Formula, Symmetry, Case, measured, Theory, Remark, Computed bandgap [eV]
hexagonal BaRh2Sn, No. 194, "(10-10) face, t_film = 11.8 Å", -, r2SCAN, -, 0.00
CsNaPo, P4/nmm, "(100) surface, 8.0 Å film", -, HSEsol, -, 1.85
Ti3MoGa2, Cmmm, "(100) surface, 8.5 Å film", -, r2SCAN, -, 0.00
orthorhombic Zr2Co2Al, No. 71, "(010) face, t_film = 7.8 Å", -, HISS, -, 0.00
monoclinic Mg2Cd4Se3S2Te, No. 8, -, -, HSE06, -, 1.89
Ag4In4Te3Se5, P1, -, -, HSE06, -, 1.05
Mg3ScNi4, P4/mmm, "(110) surface, 10.9 Å film", -, PBEsol, -, 0.00
rhombohedral ordered Cd0.4Zn0.6S0.6Se0.4, No. 160, "(11-20) face, t_film = 4.0 Å", -, HSE06, -, 3.30
orthorhombic ordered In0.2Ga0.8As0.8Sb0.2, No. 44, "(100) face, t_film = 8.3 Å", -, HSE06, -, 1.34
K2NiF4-type Sr2SnO4, No. 139, -, "Sr2SnO4 (Cmce): optical gap = 4.6 eV (roughly, at an unstated temperature, by optical absorption)", TPSS, -, 3.07
Ra2LaOsO6, Fm-3m, "(110) surface, 12.2 Å film", -, HSEsol, not the ground state, 0.97
monoclinic PtCuAl4, No. 12, "(100) face, t_film = 6.7 Å", -, HSEsol, -, 0.00